DFT results

optB88-vdW run on In3Ga3NP4As (P1), -1.5% biaxial strain in the (010) plane finished: theoretical E_g = 0.26 eV
PET-OMat-S (machine-learned potential) run on HfTaC2 (R-3m), -3% biaxial strain in the (10-10) plane, other dimensions held finished: strain energy per atom = 47.54 meV/atom, average of the two in-plane principal stresses (tension taken as positive) = -23.02 GPa
SCAN+rVV10 run on MoGa6 (Fm-3m, cubic) finished: average volume per atom = 16.6 Å³ per atom
GGA-PBEsol run on delafossite CuScO2 (R-3m, rhombohedral) finished: theoretical E_g = 2.21 eV [experimental value: optical gap = 3.88 eV (3-layer polytype, powder, UV-vis absorption spectra)]
r2SCAN+D3(BJ) run on C4H8I4Sn (P-42_1c, tetragonal), 3 GPa finished: unit-cell edge length a = 8.828 Å, unit-cell parameter c = 6.935 Å, volumetric mass density = 4.193 g/cm³, average nearest-neighbor distance = 1.393 Å, shortest H–neighbor distance in the first coordination shell = 1.084 Å, longest center-to-vertex distance in the H coordination polyhedron = 1.084 Å [experimental value: C4H8I4Sn (P-421c) at ambient pressure: a = 9.402, c = 7.405 Å (298 K, diffraction)]
r2SCAN+D3(BJ) run on ordered Ge0.4Sn0.6S0.4Se1.6 (P3m1, trigonal) (remark: doubtful) finished: unit-cell parameter c = 30.51 Å
HLE17 run on ordered Mg0.5Cd0.25Zn0.25Te (Cm, monoclinic) finished: effective mass of electrons = 0.19 m0
r2SCAN meta-GGA run on W2Si3Ge (Amm2), +2.4% uniaxial strain along [100] finished: DOS within ~0.2 eV of E_F = 0.085 states/eV per atom, strain energy per atom = 10.44 meV/atom, uniaxial stress (tension positive) = 9.966 GPa
DFT-LDA run on FeZn2Al6 (P-62m, hexagonal) finished: DOS within ~0.2 eV of E_F = 0.416 states/eV per atom
DFT-LDA run on Nb3NiO8 (Cm) finished: DOS within ~0.4 eV of E_F = 0.311 states/eV per atom, electron spin polarization in an energy window around E_F = -49.08 %, max. atomic spin moment m_s = 1.410 μB
r2SCAN+rVV10 run on B2S3 (P3_121, trigonal) finished: average volume per atom = 17.7 Å³ per atom [experimental value: B2S3 (P21/c): volume = 20.04 Å³/atom (diffraction)]
MACE-MPA-0 (machine-learned potential) run on TaRu3 (Pmm2, orthorhombic) finished: average volume per atom = 14.9 Å³ per atom